Simulation summary

formula & space group & case & measured & functional & result \\
\hline
tetragonal CoKF3 & P4/mmm, tetragonal & +1.6% axial strain in the [110] direction & unstrained CoKF3 (P4/mmm): ordered moment = 3.33 μB (powder, for Co, neutron diffraction) & DFT (LDA) & largest on-site spin moment 2.594 Bohr magnetons \\
CuFePt2F12 & P-1 & -1.5% uniaxial strain along [100] & - & DFT-PBEsol & largest on-site spin moment 3.885 Bohr magnetons; strain energy Es 0.619 meV/atom; σ (uniaxial, tension positive) -0.459 GPa \\
orthorhombic FeAlBi2O6 & Amm2, orthorhombic & - & - & revTPSS & largest on-site spin moment 3.933 Bohr magnetons \\
rhombohedral PbBi2NiO6 & R3, rhombohedral & - & - & DFT-r2SCAN & largest on-site spin moment 1.626 Bohr magnetons \\
monoclinic VTi3In2O9 & C2/m, monoclinic & - & - & PBE+U & largest on-site spin moment 1.030 Bohr magnetons \\
orthorhombic SnCoAuF7 & Cmcm, orthorhombic & - & - & PBE+U & largest on-site spin moment 2.790 Bohr magnetons \\
monoclinic CoPdLa4O8 & C2/m, monoclinic & - & - & DFT-HSE06 & largest on-site spin moment 2.522 Bohr magnetons \\
orthorhombic CoFeF4 & Cmmm, orthorhombic & - & - & DFT-HSE06 & largest on-site spin moment 3.731 Bohr magnetons \\